Measurements on SrGe2 (P-3m1) find a = 4.104, c = 5.165 Å (diffraction). SrGe$_2$ [#164] was studied in BLYP, where its lattice constant a equals 4.250 Å and its lattice constant c equals 5.290 Å. In the lab, Li2PbGeS4 (I-42m) shows a = 6.522, c = 7.76 Å. Li$_2$PbGeS$_4$ [#121] was studied in HSE06, where its lattice constant a equals 6.533 Å and its lattice constant c equals 7.816 Å. Experimentally, EuB6 (Pm-3m) has a = 4.178 Å (CaB6 type, 300 K). Within optB86b-vdW, EuB6 [Pm-3m] is found to have a lattice constant a of 4.145 Å. In the lab, YFe2 (Fd-3m) shows a = 7.36 Å. Within revTPSS, C15 YFe$_2$ is found to have a lattice constant a of 7.187 Å. In the lab, Pd2TiIn (Fm-3m) shows a = 6.365 Å. Within HSE06+D3, Pd$_2$TiIn [#225] is found to have a lattice constant a of 6.294 Å. Within MS2, Li$_3$NiCoMnO$_6$ [#5] is found to have a lattice constant a of 4.937 Å, a lattice constant b of 8.549 Å, a lattice constant c of 4.991 Å and a cell angle β of 109.39 degrees. As measured, LaCuOS (P4/nmm) has a = 3.994, c = 8.521 Å. LaCuOS [#129] was studied in PBE0, where its lattice constant a equals 3.983 Å and its lattice constant c equals 8.555 Å. Experimentally, La2Ti2O7 (P21) has a = 7.81, b = 5.55, c = 13.02 Å (X-ray diffraction, on the paper's own axes). Within PBE0, layered perovskite La$_2$Ti$_2$O$_7$ [#4] is found to have a lattice constant a of 7.739 Å, a lattice constant b of 5.554 Å, a lattice constant c of 13.102 Å and a cell angle β of 98.51 degrees. Measurements on SrMgSnSe4 (Fdd2) find a = 21.76, b = 21.858, c = 13.406 Å (293 K, diffraction, on the paper's own axes). Within HSE06, SrMgSnSe$_4$ [#43] is found to have a lattice constant a of 21.966 Å, a lattice constant b of 22.161 Å and a lattice constant c of 13.457 Å. As measured, AgI (P63mc) has a = 4.592, c = 7.51 Å (wurtzite). Within PBE, iodargyrite (AgI) is found to have a lattice constant a of 4.685 Å and a lattice constant c of 7.662 Å. Experiment gives MnCl2 (R-3m) a = 3.711 Å (hexagonal). scacchite (MnCl$_2$) was studied in PBEsol, where its lattice constant a equals 3.613 Å and its lattice constant c equals 18.751 Å. In the lab, Pb (Fm-3m) shows a = 4.94 Å (fcc, 293 K). fcc Pb was studied in PBE, where its lattice constant a equals 5.041 Å. As measured, AgInTe2 (I-42d) has a = 6.42, c = 12.59 Å (chalcopyrite, 298 K). Within HSE06, chalcopyrite AgInTe$_2$ is found to have a lattice constant a of 6.544 Å and a lattice constant c of 12.754 Å. As measured, LaScO3 (Pnma) has a = 5.794, b = 8.095, c = 5.678 Å (295 K, on the paper's own axes). orthorhombic LaScO$_3$ was studied in LAK, where its lattice constant a equals 5.841 Å, its lattice constant b equals 8.171 Å and its lattice constant c equals 5.720 Å. When Eu3Sb4S9 (Pnma) is measured, a = 16.495, b = 4.031, c = 23.843 Å (diffraction, on the paper's own axes). Eu$_3$Sb$_4$S$_9$ [#62] was studied in r2SCAN0, where its lattice constant a equals 16.562 Å, its lattice constant b equals 3.955 Å and its lattice constant c equals 24.262 Å. As measured, TiNi (Pm-3m) has a = 3.01 Å (CsCl type). Within OFR2, CsCl-type TiNi is found to have a lattice constant a of 2.976 Å. As measured, LiCu3TiS4 (P-43m) has a = 5.506 Å (single crystal, 293 K, single-crystal X-ray diffraction). LiCu$_3$TiS$_4$ [#215] was studied in PBEsol, where its lattice constant a equals 5.420 Å. As measured, CoSb3 (Im-3) has a = 9.034 Å (skutterudite, 298 K). Within MS2, CoSb$_3$ [#204] is found to have a lattice constant a of 9.018 Å. Experimentally, Sn2S3 (Pnma) has a = 8.878, b = 3.751, c = 14.02 Å (diffraction, on the paper's own axes). Within optB86b-vdW, ottemannite Sn$_2$S$_3$ is found to have a lattice constant a of 8.868 Å, a lattice constant b of 3.795 Å and a lattice constant c of 13.982 Å. In the lab, Pd3Si (Pnma) shows a = 5.735, b = 7.555, c = 5.26 Å (diffraction, on the paper's own axes). Pd$_3$Si [#62] was studied in PBEsol, where its lattice constant a equals 5.714 Å, its lattice constant b equals 7.542 Å and its lattice constant c equals 5.270 Å. In experiments on LuFe2O4 (R-3m), a = 3.441, c = 25.239 Å (polycrystal, laboratory XRD). LuFe2O4 [R-3m] was studied in revPBE, where its lattice constant a equals 3.454 Å and its lattice constant c equals 25.539 Å. Measurements on GaAsO4 (P3121) find a = 5 Å (low quartz type). Within BEEF-vdW, alpha-GaAsO$_4$ is found to have a lattice constant a of 5.118 Å and a lattice constant c of 11.673 Å. Experimentally, ScRh (Pm-3m) has a = 3.206 Å (CsCl type). B2 ScRh [#221] was studied in HSE06, where its lattice constant a equals 3.206 Å. As measured, LiSrBO3 (P21/c) has a = 6.476, b = 6.684 Å (diffraction, on the paper's own axes). Within LDA, LiSrBO$_3$ [#14] is found to have a lattice constant a of 6.292 Å, a lattice constant b of 6.621 Å, a lattice constant c of 7.494 Å and a cell angle β of 121.99 degrees.